DFT results

Compound & Symmetry & System & Functional & Result & observed \\
\hline
PbSr$_4$O$_5$ & C2/m & - & HSE06 hybrid DFT & theoretical direct band gap 3.935 eV & - \\
MoSn4C5 & P3m1 & - & PET-OMat-S (machine-learned potential) & single-crystal elastic constant C44 43.80 GPa; Poisson's ratio (Voigt–Reuss–Hill average) 0.294; longitudinal sound velocity v$_l$ (polycrystalline) 5.702 km/s; transverse wave speed c$_T$ in a polycrystalline solid 3.081 km/s; Debye temperature Θ$_D$ from the average sound velocity 408.7 K & - \\
Zr$_3$Si$_2$GeN$_8$ & Cm & external pressure of 10 GPa & HSE06 hybrid DFT & theoretical direct band gap 1.541 eV; harmonic mean of the directional hole effective masses 0.766 m_e & - \\
Ag$_6$Cu & R-3 & - & r²SCAN+SOC & formation energy from the elements 0.06 eV per atom & - \\
TiMo3Se6Te2 & Imm2 & at 4 GPa & vdW-DF-cx & D(E) averaged from about 0.4 eV below to about 0.4 eV above E$_F$ 0.406 states/eV per atom & - \\
ZrSi$_2$ (zirconium disilicide) & Cmcm & external pressure of 5 GPa & SevenNet-l3i5 (machine-learned potential) & mean atomic volume 16.2 Å^3/atom & ZrSi2 (Cmcm) at ambient pressure: volume = 16.79 Å³/atom (diffraction) \\
SrPbGe2O6 & Fm-3m & +0.75% uniaxial strain along [111] & rVV10 & total energy per atom referenced to zero strain 0.565 meV/atom; uniaxial stress (tension positive) 2.237 GPa & - \\
Nb$_2$RuIrO$_8$ & Imm2 & - & MACE-MPA-0 (machine-learned potential) & bulk modulus 237 GPa & - \\